{"compound": "K5AuP2", "space_group": "P63/mmc", "method": "DFT-HSE06", "calculated Eg [eV]": 1.23}
{"compound": "KLiSe", "space_group": "P4/nmm", "method": "DFT-PBE", "calculated Eg [eV]": 2.53}
{"compound": "InAlF4", "space_group": "P4/mbm", "method": "DFT-r2SCAN", "calculated Eg [eV]": 3.33}
{"compound": "ordered Cs0.5Li1.5CdS2", "space_group": "I-4m2", "method": "DFT-HSE06", "calculated Eg [eV]": 3.21}
{"compound": "TiSiAs", "space_group": "C2/m", "method": "r2SCAN+rVV10", "calculated Eg [eV]": 0.00}
{"compound": "SrCaNCl", "space_group": "R-3m", "method": "DFT-HSE06", "calculated Eg [eV]": 3.13}
{"compound": "SrBe3O4", "space_group": "P6322", "method": "r2SCANh", "calculated Eg [eV]": 5.57}
{"compound": "PdSi2Se5", "space_group": "Pm", "method": "optB86b-vdW", "calculated Eg [eV]": 0.41}
{"compound": "Ba2TaMoO6", "space_group": "P63/mmc", "system": "ISPIN = 1", "method": "DFT-r2SCAN", "calculated Eg [eV]": 0.00}
{"compound": "TlSr2TaO6", "space_group": "I4/m", "method": "DFT-HSE06", "calculated Eg [eV]": 3.83}
{"compound": "Cs2CuBi", "space_group": "Cmcm", "method": "r2SCAN+rVV10", "calculated Eg [eV]": 1.21}
{"compound": "InClF2", "space_group": "P42/mnm", "method": "DFT-HSE06", "calculated Eg [eV]": 4.34}
{"compound": "ordered W0.5Mo0.5O3", "space_group": "Pc", "system": "ISPIN = 1", "method": "DFT-r2SCAN", "calculated Eg [eV]": 2.41}
{"compound": "YNb3O6", "space_group": "P6322", "method": "DFT-PBE", "calculated Eg [eV]": 1.48}
{"compound": "K4Au2O", "space_group": "I4/mmm", "method": "DFT-HSE06", "calculated Eg [eV]": 1.60}
{"compound": "CeVO4", "space_group": "P3121", "method": "DFT-HSE06", "calculated Eg [eV]": 2.89, "observed": "CeVO4 (I41/amd): band gap = 1.8 eV (powder, diffuse reflectance)"}